When a sheet of SbVC2 (R3m) (3 layers) is calculated with HSE06, the calculated E_g (direct) is 1.238 eV.

When Ta3Mo2WN6 (P3) is calculated with rVV10 (remark: doubtful: the average over energy may be far from the value at the Fermi level itself, and can even change the other way), the electronic DOS in a window of about ±0.4 eV centered on the Fermi energy is 0.470 states/eV per atom.

When the ordered Cd₀.₅Zn₀.₅Te (112̄0) surface (P3m1) (8.8 Å thick layer) is calculated with PBE0@PBE, the calculated bandgap energy is 3.20 eV.

When the ordered PtGe₀.₅Si₀.₅ (100) surface (Pmn2₁) (5.4 Å thick layer) is calculated with r2SCAN, the electronic DOS in a window of about ±0.2 eV centered on the Fermi energy is 0.446 states/eV per atom.

When K₃S₂O (P3) is calculated with SevenNet-l3i5 (machine-learned potential), the bulk modulus B is 26 GPa.

When ordered Mg₀.₈₇₅Zn₀.₁₂₅O (Cmmm) is calculated with RPBE, the calculated widest DOS gap near the Fermi level E_F is 4.006 eV and the calculated energy gap between occupied and unoccupied states is 4.006 eV.

We ran PBE on Hf₄CN (Cmmm) and found that its formation energy from the elements is -0.95 eV per atom.

When the neutral point defect v_O (next to 2 Nb and 1 V) in VNbO₄ (P2₁/c) (36-atom host supercell) is calculated with WC, the electronic DOS in a window of about ±0.4 eV centered on the Fermi energy is 0.439 states/eV per atom, the spin polarisation of the electronic states near the Fermi level is 56.79 %, the net μ_spin per cell is 12.48 μB and the maximum spin magnetic moment on a single atom is 1.774 μB.

We ran PBEsol on Rb2S3 (Cmc21) and found that its calculated bandgap energy is 1.24 eV.

We ran r2SCAN on the ordered CuIn₀.₅Al₀.₅O₂ (101̄0) surface (P3̄m1) (13.3 Å thick layer) and found that its surface energy σ is 0.52 J m⁻².

When EuGe₂ (P6/mmm) is calculated with PBE, the mean Fermi velocity ⟨v_F⟩ is 3.152 10⁵ m/s and the maximum spin magnetic moment on a single atom is 6.509 μB.

We ran LDA on the (001) surface of NiCu (C2/m) (16.8 Å film) and found that its work function φ is 4.99 eV.

When the neutral point defect V_Si (site 8 of 8) in Si₂GeN₄ (P1) (28-site supercell, all Δμ = 0 relative to the elemental phases) is calculated with r²SCAN+rVV10 (remark: doubtful: it includes the strain energy of another functional's geometry), the defect formation enthalpy ΔH_f is 11.77 eV.

When B2 LiAg is calculated with PBE, the electronic DOS in a window of about ±0.2 eV centered on the Fermi energy is 0.295 states/eV per atom and the mean Fermi velocity ⟨v_F⟩ is 10.09 10⁵ m/s.

When the neutral point defect V_Zr in ZrAl₃ (C2/m) (32-atom host supercell) is calculated with LAK, the electronic DOS in a window of about ±0.4 eV centered on the Fermi energy is 0.277 states/eV per atom.

When Al7Ga2P3As6 (Cm) is calculated with PBEsol, the V/N is 22.0 Å^3/atom.

We ran PBEsol on the TiGeO₄ (010) surface (Cmmm) (6.4 Å thick layer) and found that its surface energy σ is 0.75 J m⁻².

We ran r2SCAN on the neutral point defect V_In (site 3 of 3) in ordered In₀.₅Al₀.₅N (Cm) (36-site supercell, all Δμ = 0 relative to the elemental phases) (remark: doubtful: it includes the strain energy of another functional's geometry) and found that its defect formation enthalpy ΔH_f is 5.93 eV.

When the WC-type NbN (112̄0) surface (5.9 Å thick layer) is calculated with PBE, the avg. NN distance r_NN is 2.115 Å, the film thickness (nucleus to nucleus) is 4.224 Å and the shortest interatomic distance is 2.053 Å.

We ran LDA on hexagonal Na₃P (P6₃/mmc) and found that its V/N is 21.9 Å^3/atom. Experiment gives it a volume of 23.32 Å³/atom (165 K, diffraction).

When the (001) surface of NiB (Cmcm) (8.9 Å film) is calculated with PBEsol, the work function φ is 5.30 eV.

We ran PBEsol on the LaNi₂B₂C (100) surface (I4/mmm) (3.8 Å thick layer) and found that its avg. NN distance r_NN is 1.818 Å, its film thickness (nucleus to nucleus) is 1.913 Å and its shortest interatomic distance is 1.464 Å.

We ran vdW-DF-C09 on the Ta₂O₅ (010) surface (Pmmn) (6.5 Å thick layer) and found that its ionization potential is 5.42 eV.

When Sn3Si2Ge (I-4m2) is calculated with GFN1-xTB (tight binding), the G_H is 21.53 GPa, the isotropic Young's modulus in the Voigt–Reuss–Hill (VRH) scheme is 58.20 GPa, the single-crystal elastic constant C11 is 96.44 GPa, the single-crystal elastic constant C12 is 50.72 GPa, the single-crystal elastic constant C13 is 54.78 GPa and the single-crystal elastic constant C33 is 78.70 GPa.